{"formula": "KNa4Pt7Cu3", "sg": "C2/m", "xc": "r2SCAN meta-GGA", "E_f [eV atom⁻¹]": -0.29}
{"formula": "Co3Ni4Ga5", "sg": "P3m1", "xc": "r2SCAN meta-GGA", "atomic volume [Å³ per atom]": 11.6}
{"formula": "PrBi8Fe7(BO3)16", "sg": "R3", "xc": "r²SCAN+U", "atomic volume [Å³ per atom]": 11.1}
{"formula": "Ca3Sc8In3Se8S8", "sg": "R-3m", "case": "(0001) slab", "xc": "r²SCAN+rVV10", "work function φ [eV]": 3.68}
{"formula": "NaLi4CuSb2", "sg": "R3m", "xc": "r2SCAN meta-GGA", "magnetic moment per atom [Bohr magnetons per atom]": 0.00}
{"formula": "SiC", "sg": "Pbca", "xc": "r2SCAN meta-GGA", "atomic volume [Å³ per atom]": 10.5, "measured": "SiC (R3m): volume 10.35 Å³/atom (diffraction)"}
{"formula": "SrCa2Te2I2", "sg": "R-3m", "case": "(0001) slab", "xc": "r2SCAN meta-GGA", "ionization potential [eV]": 6.23}
{"formula": "Hf2ZrC2N", "sg": "P4/nmm", "xc": "DFT (PBEsol)", "magnetic moment per atom [Bohr magnetons per atom]": 0.00}
{"formula": "LaNi2P2", "sg": "I4/mmm", "case": "(103) slab, no spin", "xc": "r2SCAN meta-GGA", "work function φ [eV]": 3.39}
{"formula": "WBS3", "sg": "R3m", "xc": "HSE06+D3", "E_f [eV atom⁻¹]": -0.73}
{"formula": "LiB3N", "sg": "P21/c", "xc": "r2SCAN meta-GGA", "E_f [eV atom⁻¹]": -0.45}
{"formula": "ScGe2", "sg": "Cmcm", "xc": "r2SCAN meta-GGA", "E_f [eV atom⁻¹]": -0.57}